We ran DFT-PBE on InGaAlSb$_{3}$ (No. 156) (remark: without LO-TO splitting) and found that its highest zone-center phonon frequency is 302 cm⁻¹.

We ran rVV10 on MnNiCl2Br2 (C2/m) and found that its formation energy is -0.91 eV per atom.

When tantala (No. 65) ((001) biaxial strain, ε = -3%) is calculated with SCAN, the calculated smallest direct gap is 3.066 eV. As measured, unstrained Ta2O5 (Amm2) has a band gap of 4.0 eV (powder, diffuse reflectance).

When PbSn (No. 119) (under 2 GPa) is calculated with DFT-PBE, the lattice constant a is 6.028 Å, the lattice constant c is 3.258 Å, the density is 9.140 g/cm³, the mean distance to the nearest neighbour is 3.122 Å, the shortest distance from Pb to its first shell of neighbours is 3.122 Å and the longest distance from Pb to its first shell of neighbours is 3.258 Å.

We ran vdW-DF2 on a 2D slab of tungsten diselenide (remark: without LO-TO splitting) and found that its highest zone-center phonon frequency is 269 cm⁻¹.

We ran DFT-PBEsol on Y$_{2}$Sc$_{3}$N$_{5}$ (No. 166) (-1% uniaxial strain parallel to [0001]) and found that its energy relative to the unstrained cell is 1.434 meV/atom and its uniaxial stress, positive in tension is -3.534 GPa.

We ran DFT-PBEsol on SrZn$_{2}$Sb$_{2}$ (No. 164) (under 8 GPa) and found that its change in volume is -11.83 %.

When ordered ZrS$_{0.75}$Se$_{1.25}$ (No. 156) is calculated with PBE+D3(BJ), the calculated band gap is 0.00 eV.

When ThAl2 (P6/mmm) (+2.4% uniaxial strain along [0001]) is calculated with DFT-r2SCAN (remark: without LO-TO splitting), the highest zone-center phonon frequency is 405 cm⁻¹.

When InSc3AlN5 (Cm) is calculated with DFT-PBEsol, the volume is 10.9 Å³ per atom.

We ran DFT-PBE on ordered In$_{0.4}$Ga$_{0.2}$Al$_{0.4}$Sb (No. 44) and found that its longest distance from In to its first shell of neighbours is 2.864 Å.

When NaCl-type cuprous chloride is calculated with RPBE, the energy relative to the wurtzite structure is 191.2 meV/atom.

When ordered ScGa$_{0.5}$Al$_{0.5}$O$_{3}$ (No. 8) is calculated with DFT-PBE, the mean electron effective mass is 0.46 electron masses.

When Hf3TiC4 (Pmmm) (+1% biaxial strain in the (001) plane) is calculated with DFT-PBEsol, the longest distance from C to its first shell of neighbours is 2.313 Å and the strain normal to the (001) plane is -0.495 %.

We ran DFT (LDA) on Y$_{2}$HfSiO$_{7}$ (No. 8) (+0.5% uniaxial strain parallel to [001]) and found that its volume is 14.0 Å³ per atom.

We ran SCAN on hexagonal close-packed zinc and found that its density of states within about 0.2 eV of the Fermi level is 0.173 states/eV per atom and its mean Fermi velocity is 15.39 10⁵ m/s.